C12H12Br2CdN2O2 (P-1): theory against experiment

### Volume
| source | value | notes |
|---|---|---|
| r2SCAN+rVV10 | 10.1 Å³/atom | calculated |
| lab | 10.56 Å³/atom | 296 K, diffraction |